formula  space group  functional  energy of formation [eV/atom]  experiment
Zr3CBiN  P-3m1, no. 164  r2SCAN  -1.07  -
BiCoSe  P213, no. 198  r2SCAN  -0.12  -
Ti2RhIrAs2  Pm, no. 6  r2SCAN  -0.99  -
Y3Co3Al  Cmcm  r2SCAN  -0.23  -
CoPt  I41/amd  r2SCAN  -0.10  CoPt (P4/mmm): formation enthalpy = -25 kJ/mol, or -0.13 eV/atom (thermochemical compilation)
InTi4S8  F-43m, no. 216  r2SCAN  -1.44  -
SrGaTeO6  P-31c, no. 163  r2SCAN  -1.77  -
C6H13Cl3CoN2  P21, no. 4  r2SCAN+rVV10  -0.32  -
Y5Si4  Pnma, no. 62  r2SCAN  -0.84  -
RbAu2Tl2  C2/m  r2SCAN  -0.22  -
Sc6Ru5Sb  Immm, no. 71  r2SCAN  -0.65  -
La6P2TeS3  C2/m, no. 12  r2SCAN+rVV10  -2.16  -
AgNiPdF6  P42nm  r2SCAN+U  -1.66  -
CaLaGe2  Amm2, no. 38  r2SCAN  -0.83  -
Na2ZrTe2Se  C2/m  r2SCAN+rVV10  -1.25  -
BaSrCu2Sn4  Amm2, no. 38  r2SCAN  -0.48  -
Rb3Cr2Br9  P63/mmc, no. 194  r2SCAN+U+rVV10  -1.47  -
TlAlIrO6  P-31c  r2SCAN  -1.43  -
KAu  Pm-3m  r2SCAN  -0.30  -
CoNi2Cu  P4/mmm, no. 123  r2SCAN  0.02  -
CaAg5  P6/mmm, no. 191  r2SCAN  -0.15  -
Sc2FePtC  P4/mmm  r2SCAN  -0.71  -
Cu2SnTe3  Cc  r2SCAN+rVV10  -0.15  Cu2SnTe3 (phase not stated): formation enthalpy = -118.7 kJ/mol, or -0.205 eV/atom (298 K, EMF)
Zr5Bi3N  P63/mcm, no. 193  r2SCAN  -0.73  -
La2TaO4Cl3  Pmmn, no. 59  r2SCAN  -3.24  -
PbIrCl6  P-1, no. 2  r2SCAN+rVV10  -0.98  -
CsLa2Ag3S5  Cmcm, no. 63  r2SCAN+rVV10  -1.46  -
K3VF6  C2/m, no. 12  r2SCAN+U  -3.16  K3VF6 (phase not stated): formation enthalpy = -3026 kJ/mol (single crystal, 298 K)
YSc3Ag4  P4/mmm, no. 123  r2SCAN  -0.27  -
HfTi4Fe5  P4/mmm, no. 123  r2SCAN  -0.18  -
La2SbS  R-3m  r2SCAN+rVV10  -1.95  -
Ca8Au3As2  Cmmm, no. 65  r2SCAN  -0.89  -